First-principles data

In the lab, Zr2Co (I4/mcm) shows a bulk modulus of 100 GPa (tetragonal CuAl2-type, 303 K, high-pressure synchrotron XRD). According to MACE-MPA-0 (machine-learned potential), Zr2Co [I4/mcm] has a bulk modulus K of 121 GPa.